Formula  Symmetry  Functional  Remark  Result  measured
Zr2RuCd  Fm-3m  r²SCAN  -  shear modulus of elasticity 24 GPa; elastic modulus (E) 67 GPa  -
orthorhombic BeSiC  Cmcm  r²SCAN  -  ΔEf 0.0 eV per atom  -
monoclinic K2Mn5O10  C2/m  r²SCAN+U  -  magnetic moment 1.0 Bohr magnetons per atom  -
BaFe(SO4)2  P-1  r²SCAN+U  -  volumetric mass density 3.90 g/cm^3; E_compound − E_competing phases 17 meV/atom  -
orthorhombic K2BaMgBi2  Pmc21  r²SCAN+rVV10  -  ΔEf -0.8 eV per atom  -
tetragonal LiMn2CuAs2  P4222  r²SCAN  -  volume 17 Å3/atom  -
triclinic EuPSO7  P1  r²SCAN  the magnetic order is undecided  maximum local magnetic moment 5.94 Bohr magnetons; magnetization 0.47 T; ferromagnetic stabilization energy relative to the lowest competing magnetic order 0.0 meV per magnetic atom  -
tetragonal BeB2S4  I-42m  HSEsol  -  magnetic moment 0.0 Bohr magnetons per atom  -
Ba4Mo13O14N7  R-3m  r²SCAN  -  shear modulus of elasticity 111 GPa; elastic modulus (E) 283 GPa  -
Cu4TiS4  I-42m  r²SCANh  -  theoretical min. direct gap 2.57 eV; volumetric mass density 4.60 g/cm^3; E_compound − E_competing phases -60 meV/atom  -
BaFe2O4  Cc  r²SCAN+U  -  theoretical min. direct gap 3.51 eV  -
NiTeO3  R-3  r²SCAN+rVV10  -  volumetric mass density 5.50 g/cm^3; cohesive energy of the solid 4.35 eV per atom  -
monoclinic Pb2ZnWO6  C2  HSE  -  theoretical min. direct gap 3.90 eV  -
TaO2Cl2  Cmmm  r²SCAN+rVV10  -  volumetric mass density 4.98 g/cm^3; E_compound − E_competing phases 30 meV/atom; cohesive energy of the solid 5.50 eV per atom  -
trigonal LiI7O18  P3  r²SCAN+rVV10  -  magnetic moment 0.0 Bohr magnetons per atom  -
Ni2CuSb  Fm-3m  r²SCAN  -  ΔEf -0.1 eV per atom  -
RbMoCl3  C2/c  r²SCAN+U+rVV10  -  magnetic moment 0.0 Bohr magnetons per atom  -
hexagonal PbCdSe2  P63mc  r²SCAN+rVV10  -  volumetric mass density 6.76 g/cm^3; E_compound − E_competing phases 47 meV/atom; cohesive energy of the solid 3.11 eV per atom  -
trigonal Li2AuAs  P3121  r²SCAN  -  ΔEf -0.6 eV per atom  -
tetragonal MnCo4Ga2Al  P4/mmm  r²SCAN  -  ΔEf -0.3 eV per atom  -
LiSeO3F  P1  r²SCAN  -  ΔEf -1.3 eV per atom  -
monoclinic MgSO4  Pc  GGA-PBE  -  volume 18 Å3/atom  MgSO4 (Pnma): volume 11.39 Å³/atom (300 K, diffraction)
VHO  P4/mmm  r²SCAN linear response, Monte Carlo  -  linear-response Néel temperature TN 1008 K  -
tetragonal AgBiCl4  I41/a  r²SCAN+rVV10  -  magnetic moment 0.0 Bohr magnetons per atom  -
cubic Cs2NaTlF6  Fm-3m  HSEsol  -  volume 18 Å3/atom  -
K4Co3FeO8  P1  r²SCAN+U  -  magnetic moment 0.1 Bohr magnetons per atom  -
HgBeF4  I41/amd  HSE  -  theoretical bandgap energy 5.2 eV  -
cubic FePd3B  Pm-3m  r²SCAN  -  volume 14 Å3/atom  -
monoclinic Rb2Mo3AuAs3  P21/m  r²SCAN+rVV10  -  volumetric mass density 6.49 g/cm^3; E_compound − E_competing phases 117 meV/atom; cohesive energy of the solid 3.93 eV per atom; total DOS at the Fermi energy 0.34 per eV per atom  -
dolomite-type SrSn(BO3)2  -  HSE  -  theoretical min. direct gap 6.29 eV  -
monoclinic Li2FeS2  C2/m  r²SCAN  -  maximum local magnetic moment 3.46 Bohr magnetons; magnetization 0.00 T  -
tetragonal Pt2GaI5Cl2  I41  r²SCAN+D4  -  ΔEf -0.5 eV per atom  -